DFT results

crystal, symmetry, functional, remark, E_form [eV/atom], measured
monoclinic SSeTa, "C2, No. 5", PBE+D3(BJ), -, -0.97, -
trigonal Bi₄GeTe₇, "P-3m1, No. 164", LDA, doubtful: it includes the strain energy of another functional's geometry, -0.17, formation enthalpy = -191 kJ/mol (quantitative DTA)